| Formula | Symmetry | System | experiment | Functional | Remark | Result |
|---|---|---|---|---|---|---|
| Cd2SnZn2Te5 | Cc | - | - | r2SCAN meta-GGA | - | mean atomic volume 33.5 Å³/atom |
| Sc5SnTe4 | I4/m | - | - | r2SCAN meta-GGA | - | heat of formation -1.21 eV/atom |
| Hf2ReS3Se3 | Cm | - | - | rev-vdW-DF2 | doubtful: it includes the strain energy of another functional's geometry | heat of formation -1.07 eV/atom |
| intermetallic Fe2Pd9Cu | P4/mmm, tetragonal | - | - | DFT (PBEsol) | - | density of states within about 0.4 eV of the Fermi energy 0.929 states/eV per atom; electron spin polarization in an energy window around EF -27.96 %; highest spin moment of any atom 3.283 μ_B |
| hexagonal TaSi2 | - | - | - | HSE06 hybrid DFT | - | density of states within about 0.2 eV of the Fermi energy 0.260 states/eV per atom |
| titanium tantalum oxide (TiTaO4) | Cmc21, orthorhombic | - | - | optPBE-vdW | - | density of states within about 0.4 eV of the Fermi energy 0.314 states/eV per atom; electron spin polarization in an energy window around EF 74.41 %; highest spin moment of any atom 0.858 μ_B |
| intermetallic Pd5PtSn8 | P2/m, monoclinic | +1.2% shear strain between [001] and [010] | - | SevenNet-l3i5 (machine-learned potential) | - | elastic strain energy 0.199 meV atom⁻¹; shear stress 0.244 GPa |
| Na3VSSe3 | R3m | - | - | PET-OMat-S+D3(BJ) (machine-learned potential) | - | lowest ω_opt(Γ) (< 0 if imaginary) 10.78 1/cm |
| FePt6Pd | I4/mmm | - | - | MACE-MPA-0 (machine-learned potential) | - | Debye temperature from elastic constants 277.6 K |
| molybdenum nitride (Mo2N) | P42/mnm, tetragonal | on the lattice of V2N | - | HSE06 hybrid DFT | - | density of states within about 0.2 eV of the Fermi energy 0.402 states/eV per atom |
| PdCdCu3 | C2/c | - | - | HSE06 hybrid DFT | - | density of states within about 0.2 eV of the Fermi energy 0.231 states/eV per atom |
| cubic SnSrO3 | - | +1.5% biaxial strain in the (111) plane | - | r2SCAN meta-GGA | - | harmonic mean of the directional hole effective masses 1.040 m₀; elastic strain energy 5.537 meV atom⁻¹; mean biaxial stress (tension positive) 4.607 GPa |
| tantalum manganese selenide (TaMnSe5) | P21/m, monoclinic | - | - | rVV10 | not the ground state | heat of formation -0.49 eV/atom |
| BaRu2SiP | I4mm | - | - | r2SCAN meta-GGA | - | heat of formation -0.88 eV/atom |
| MgHg6S7 | R3m | - | - | PET-OMAD-S (machine-learned potential) | - | lowest ω_opt(Γ) (< 0 if imaginary) 15.28 1/cm |
| S | P21/c, monoclinic | at 6 GPa | S (Fddd) at ambient pressure: volume 25.32 Å³/atom (diffraction) | rev-vdW-DF2 | - | mean atomic volume 19.6 Å³/atom |
| C6H6O7 | P212121 | - | a = 6.266, b = 8.659, c = 13.504 Å (292 K, diffraction, on the paper's own axes) | r²SCAN+D3(BJ) | - | a 6.205 Å; cell length b 8.445 Å; c 13.30 Å; ρ_calc 1.812 g cm⁻³; mean NN distance 1.128 Å; shortest O–neighbor distance in the first coordination shell 0.984 Å |
| Hg3Cd5Se6Te2 | R3m, rhombohedral | +1.5% uniaxial strain along [1-100] | - | HISS | - | theoretical lowest direct band-gap energy E_dir 0.499 eV; elastic strain energy 1.095 meV atom⁻¹; longitudinal stress in uniaxial tension (+) or compression (−) 0.774 GPa |
| tin tungsten nitride (Sn3WN6) | Cmc21, orthorhombic | - | - | DFT (PBEsol) | - | heat of formation 0.09 eV/atom |
| CuAu5In2 | Pmm2 | -2% biaxial strain in the (010) plane | - | MACE-MPA-0 (machine-learned potential) | - | elastic strain energy 2.520 meV atom⁻¹; mean biaxial stress (tension positive) -0.988 GPa |
| ZrNbSTe3 | P3m1, trigonal | on the lattice of NbPtSTe3 | - | optPBE-vdW | - | density of states within about 0.2 eV of the Fermi energy 0.776 states/eV per atom |
| intermetallic NiCu6 | R-3m, rhombohedral | - | - | GFN1-xTB (tight binding) | without LO-TO splitting | ω_max(Γ) 154 1/cm |
| K2CaHfSe4 | P2/m | - | - | DFT (PBEsol) | - | heat of formation -1.50 eV/atom |
| AlGa5P4Sb2 | Pmm2, orthorhombic | - | - | PET-OMat-S (machine-learned potential) | - | compression modulus 62 GPa |